ordered Sn0.5Si0.125Ge0.375 (space group #156) | r2SCAN+D3(BJ) | formation enthalpy: 0.07 eV atom⁻¹
Sc4ZrO4 (space group I4/m) | r2SCAN | formation enthalpy: -2.76 eV atom⁻¹
CrAg8 (space group I4/mmm) | MACE-MPA-0 (machine-learned potential) | formation enthalpy: 0.11 eV atom⁻¹
ScRhPt2 (space group #123) | optB88-vdW | formation enthalpy: -0.98 eV atom⁻¹
Ag5Y (space group #123) | r2SCAN | formation enthalpy: -0.10 eV atom⁻¹
Cd2SnGeAs4 (space group I-4) | HSE06 | formation enthalpy: -0.18 eV atom⁻¹
ordered CdS0.5Se0.25Te0.25 (space group #121) | r2SCAN+rVV10 | formation enthalpy: -0.71 eV atom⁻¹
half-Heusler LiMgP (space group F-43m) | rSCAN | formation enthalpy: -0.91 eV atom⁻¹
YAl2 (yttrium dialuminide) (space group #191) | HSE06 (remark: doubtful: it includes the strain energy of another functional's geometry) | formation enthalpy: -0.58 eV atom⁻¹ [expt.: YAl2 (Fd-3m): formation enthalpy -160 kJ/mol (give or take 0.026, at 298 K, by high-temperature Calvet calorimetry)]
CdBeSSe (space group #156) | r2SCAN | formation enthalpy: -0.83 eV atom⁻¹
NbTiSi (space group I4/mmm) | mBEEF | formation enthalpy: -0.57 eV atom⁻¹
ordered In0.4Sc0.4Al0.2N (space group #160) | r2SCAN+rVV10 (remark: doubtful: it includes the strain energy of another functional's geometry) | formation enthalpy: -1.16 eV atom⁻¹
Ti4PdPt3Ge4 (space group P-43m) | PBEsol | formation enthalpy: -0.84 eV atom⁻¹
ordered Cd0.25Zn0.75O (space group #160) | PBEsol | formation enthalpy: -1.32 eV atom⁻¹
Mo2ReS5Te (space group #8) | rev-vdW-DF2 (remark: doubtful: it includes the strain energy of another functional's geometry) | formation enthalpy: -0.71 eV atom⁻¹
ordered PtTe0.5S0.5Se (space group #12) | HSE06+D3(BJ) (remark: doubtful: it relaxed to a cell whose proportions differ from the given one's by over 8%) | formation enthalpy: -0.44 eV atom⁻¹
Sr2YLuAg2Se6 (space group #8) | PBEsol | formation enthalpy: -1.49 eV atom⁻¹
PdV (space group #221) | RPA@PBEsol (remark: doubtful: it includes the strain energy of another functional's geometry) | formation enthalpy: -0.06 eV atom⁻¹
TaTi2SiC4 (space group #156) | OFR2 | formation enthalpy: -0.21 eV atom⁻¹
Mn2Al3In (space group Fmmm) | PET-OMat-S (machine-learned potential) | formation enthalpy: -0.09 eV atom⁻¹
LiCuIn2Te4 (space group I-42m) | HSE06 | formation enthalpy: -0.59 eV atom⁻¹
Sc2HfSnC (space group P4/mmm) | LDA | formation enthalpy: -0.78 eV atom⁻¹
CrZrWN3 (space group P3m1) | TM | formation enthalpy: -0.71 eV atom⁻¹
TiNb2Mo3 (space group #35) | HSE06 | formation enthalpy: -0.01 eV atom⁻¹